Simulation summary

Calculations on Sc4SbTe3 (I4/mmm) with r2SCAN meta-GGA yield a volume of 25.5 Å³/atom.

With HSE06 with spin-orbit coupling where it matters, over all directions, we obtain for BaSrTi2O6 (I4mm) (carriers: electrons) an electron effective mass of 0.65 m_e.

Calculations on CdP4 (P21/c) with DFT (PBEsol) yield a volume of 20.1 Å³/atom. When it is measured, the volume is 20.67 Å³/atom (diffraction).

Calculations on Ga2MoO6 (P42/mnm) with r²SCAN+U+rVV10 yield a volume of 10.2 Å³/atom.

With r2SCAN meta-GGA, we obtain for the hydrogen interstitial (H_i) in Hf2Ta2C3 (C2/m) a binding energy of one added H atom of 0.34 eV, a volume that one added H atom takes up of 0.4 Å³ and a change of the cell's net moment with one H atom added of 0.00 μB.

Calculations on NaTbO2 (I41/amd) with r2SCAN meta-GGA yield a formation energy of -3.05 eV/atom.

Calculations on Ca2HfO4 (Pbam) with G0W0 with spin-orbit coupling yield a theoretical band gap of 6.27 eV.

Calculations on Zr7GeV16O56 (R-3) with PBE0 yield a theoretical band gap of 4.85 eV.

Calculations on CaRhSn2 (Cmcm) with r2SCAN meta-GGA yield a density of 7.11 g/cm³, an energy above competing phases of -31 meV/atom, a cohesive energy of 4.21 eV/atom and a states at Fermi level of 0.35 per eV per atom.

Calculations on NiPdGa (C2/m) with r2SCAN meta-GGA yield a density of 9.91 g/cm³, an energy above competing phases of 77 meV/atom, a cohesive energy of 4.26 eV/atom and a states at Fermi level of 0.35 per eV per atom.

Calculations on Ba(SCN)2 (C2/c) with r²SCAN+rVV10 yield a density of 2.89 g/cm³, an energy above competing phases of 142 meV/atom and a cohesive energy of 5.36 eV/atom.

With r²SCAN+rVV10, we obtain for K2CaBr4 (Pbam) a magnetic moment of 0.00 μB/atom.

With RPBE, we obtain for MoRu6Al5(010) surface (Cmmm) an adsorption energy of H by RPBE of -0.45 eV, an adsorption energy of S by RPBE of -1.622 eV and an adsorption energy of H less that of S by RPBE of 1.17 eV.

Calculations on Sc3Al (P63/mmc) with r2SCAN meta-GGA yield a theoretical band gap of 0.00 eV.

Calculations on BaSeO4 (Pnma) with r²SCAN+rVV10 yield a magnetic moment of 0.00 μB/atom.

Calculations on the neutral aluminum vacancy (VAl) in InAlN2 (Pna21) (Al-rich regime) with r2SCAN meta-GGA yield a formation energy of 9.73 eV.